## Zn6S2Se3Te (P3m1), Sb substituting for Se (site 1 of 3), 1 in 9
r2SCAN meta-GGA results
unit-cell parameter a: 3.996 angstrom
unit cell dimension c: 19.83 angstrom
mean dopant–neighbour distance over the 4 closest atoms: 2.553 angstrom
relative variation of the volume per atom: 1.203 %

## In2GaAlN4 (P3m1)
DFT (PBE) results
unit-cell parameter a: 3.372 angstrom
unit cell dimension c: 11.05 angstrom
crystal density: 5.836 g/cm3
mean nearest-neighbor separation: 2.014 angstrom
minimum distance between any two atoms: 1.882 angstrom

## In2GaAsSb2 (Pmn21), Se substituting for As, 1 in 4
DFT (PBEsol) results
unit-cell parameter a: 4.418 angstrom
cell length b: 13.39 angstrom
unit cell dimension c: 6.250 angstrom
mean dopant–neighbour distance over the 4 closest atoms: 2.725 angstrom
relative variation of the volume per atom: 1.570 %

## Na2CaOF2 (P4/mmm), with +1% equibiaxial strain parallel to (001) in the ordered crystal's frame
DFT (PBEsol) results
unit-cell parameter a: 4.693 angstrom
unit cell dimension c: 4.539 angstrom

## MnSnO3 (R3c), substitutional Ge on the Sn site, 1 of 8 replaced
DFT (PBEsol) results
unit-cell parameter a: 5.333 angstrom
unit cell dimension c: 13.98 angstrom
mean dopant–neighbour distance over the 6 closest atoms: 1.964 angstrom
relative variation of the volume per atom: -1.766 %

## Li2CdGeSe4 (I-42m), substitutional Zn on the Cd site, 1 of 5 replaced
r2SCAN meta-GGA results
unit-cell parameter a: 5.752 angstrom
unit cell dimension c: 11.72 angstrom
mean dopant–neighbour distance over the 4 closest atoms: 2.492 angstrom
relative variation of the volume per atom: -1.236 %

## Sc2BiSbSe4Te2 (P1), P substituting for Te (next to 2 Bi and 1 Sb), 1 in 6
PBE+D3(BJ) results
unit-cell parameter a: 3.969 angstrom
cell length b: 6.875 angstrom
unit cell dimension c: 9.832 angstrom
mean dopant–neighbour distance over the 3 closest atoms: 2.644 angstrom
relative variation of the volume per atom: -2.225 %

## TiNbSi4 (Amm2)
DFT (PBEsol) results
unit-cell parameter a: 3.575 angstrom
cell length b: 3.524 angstrom
unit cell dimension c: 13.60 angstrom
crystal density: 4.909 g/cm3
mean nearest-neighbor separation: 2.502 angstrom
minimum distance between any two atoms: 2.410 angstrom

## AlBN2 (P3m1), substitutional Si on the B site (site 1 of 4), 8.33% Si substitution
r2SCAN meta-GGA results
unit-cell parameter a: 2.865 angstrom
unit cell dimension c: 18.71 angstrom
mean dopant–neighbour distance over the 4 closest atoms: 1.829 angstrom
relative variation of the volume per atom: 1.885 %

## rocksalt LuBi, substitutional Hf on the Lu site, 12.5% Hf substitution
DFT (PBEsol) results
unit-cell parameter a: 6.095 angstrom
mean dopant–neighbour distance over the 6 closest atoms: 2.998 angstrom
relative variation of the volume per atom: -1.788 %

## NaMgAs (P4/nmm)
r2SCAN meta-GGA results
unit-cell parameter a: 4.395 angstrom
unit cell dimension c: 7.107 angstrom
lab value: a = 4.417, c = 7.13 Å (diffraction)

## ordered Si1.5Ge0.5C (C2)
DFT (PBEsol) results
unit-cell parameter a: 10.43 angstrom
cell length b: 4.723 angstrom
unit cell dimension c: 6.772 angstrom
crystal density: 3.776 g/cm3
mean nearest-neighbor separation: 1.986 angstrom
lattice parameter β (conventional cell): 107.5 deg

## LaAgSb2 (P4/nmm)
r2SCAN meta-GGA results
unit-cell parameter a: 4.403 angstrom
unit cell dimension c: 11.09 angstrom
lab value: a = 4.39, c = 10.84 Å (tetragonal high-temperature phase)

## ordered Si0.5Ge0.5 (Cm)
DFT (PBE) results
unit-cell parameter a: 13.17 angstrom
cell length b: 3.970 angstrom
unit cell dimension c: 9.716 angstrom

## MgSnN2 (R3m)
DFT (PBEsol) results
unit-cell parameter a: 3.401 angstrom
unit cell dimension c: 16.81 angstrom
crystal density: 5.061 g/cm3
mean nearest-neighbor separation: 2.043 angstrom
minimum distance between any two atoms: 1.988 angstrom

## NiSi2 (Immm), In substituting for Si, under +2% of biaxial strain in the (110) plane, 1 in 16
DFT (PBEsol) results
unit-cell parameter a: 3.808 angstrom
cell length b: 3.887 angstrom
unit cell dimension c: 5.497 angstrom
mean dopant–neighbour distance over the 4 closest atoms: 2.473 angstrom
relative variation of the volume per atom: 1.581 %